First-principles data

Mg2Ni2Ta2O9 (space group P-3c1) by HSE06 => volume 11 Å³/atom
Co2HfGe (space group Cmcm) by r²SCAN => volume 14 Å³/atom
Mg3In4Ga (space group I4/mmm) by r²SCAN => volume 23 Å³/atom
K2VSbSe2S3 (space group P2_1/m) by r²SCAN+rVV10 => volume 29 Å³/atom
CaSe (space group R-3m) by r²SCAN => volume 26 Å³/atom
Rb2Hg2PdI8 (space group C2/m) by r²SCAN+rVV10 => volume 39 Å³/atom
NaAlHfO4 (space group Pnma) by HSE06 => volume 12 Å³/atom
Li6Ba8Ca2NF23 (space group I4/mmm) by r²SCAN => volume 14 Å³/atom
CsLa24O36 (space group C2/m) by r²SCAN => volume 19 Å³/atom
Ba3MgSi2O8 (space group P-3m1) by r²SCAN => volume 14 Å³/atom
Tm6Ni13Zn3 (space group C2/m), no spin by r²SCAN => volume 15 Å³/atom
ThMgSbN (space group R-3m) by r²SCAN => volume 23 Å³/atom
Pd3In2P (space group Cmcm) by r²SCAN => volume 18 Å³/atom
Zr5Te4 (space group I4/m) by r²SCAN+rVV10 => volume 25 Å³/atom [experimental value: volume = 24.74 Å³/atom (293 K, diffraction)]
FeB7As8O32 (space group I-4) by r²SCAN+U => volume 12 Å³/atom
Ir2ZnSi (space group Fm-3m) by r²SCAN => volume 13 Å³/atom